Calculated properties

purple plague (Al2Au) by DFT (PBE) => volume 18.5 Å³ per atom; vs measured: volume = 18.00 Å³/atom (diffraction)
NbBi2O6 [Pbca] by SevenNet-l3i5 (machine-learned potential) => volume 14.4 Å³ per atom; vs measured: volume = 13.63 Å³/atom (295 K, diffraction)
Cd6Se5Te [No. 8], biaxial ε∥ = +0.8%, (100) plane by bond-order (force field) => volume 28.8 Å³ per atom
MoNbSe3Te [No. 156], biaxial ε∥ = +2%, (0001) plane by rev-vdW-DF2 => volume 23.1 Å³ per atom
Ge2SiC [No. 25], under 7.5 GPa pressure by GFN1-xTB (tight binding) => volume 16.8 Å³ per atom
Mo4ZrHf [No. 216], -3% [001] uniaxial strain by CHGNet 0.3.0 (machine-learned potential) => volume 18.3 Å³ per atom
NbTi5C2N2 [C2], -1% biaxial strain in the (001) plane by r2SCAN meta-GGA => volume 11.6 Å³ per atom
NbPb2ScO6 [No. 25], +1.6% [010] uniaxial strain by TPSS => volume 14.0 Å³ per atom
Sr2HfTiO6 [P4/mmm] by DFT (PBE) => volume 13.2 Å³ per atom
cubic perovskite TiSrO3, biaxial ε∥ = -3%, (111) plane by DFT (PBE) => volume 11.8 Å³ per atom; vs measured: unstrained TiSrO3 (Pm-3m): volume = 11.91 Å³/atom (diffraction)
Ni2Pd3CoSi3 [No. 119] by DFT (PBEsol) => volume 14.0 Å³ per atom
GdLa3O4Cl4 [No. 25] by PBE+U => volume 19.4 Å³ per atom
HgCdSSe [No. 156] by Stillinger-Weber (force field) => volume 26.4 Å³ per atom
KScSn2O6 [Amm2], at 10 GPa by r2SCAN meta-GGA => volume 12.5 Å³ per atom
GaInO3 [No. 140], under 7.5 GPa pressure by r2SCAN meta-GGA => volume 10.4 Å³ per atom; vs measured: GaInO3 (P63/mmc) at ambient pressure: volume = 11.42 Å³/atom (diffraction)
Ti2Ni [No. 225] by PET-OMat-S (machine-learned potential) => volume 16.6 Å³ per atom; vs measured: Ti2Ni (Fd-3m): volume = 14.94 Å³/atom (diffraction)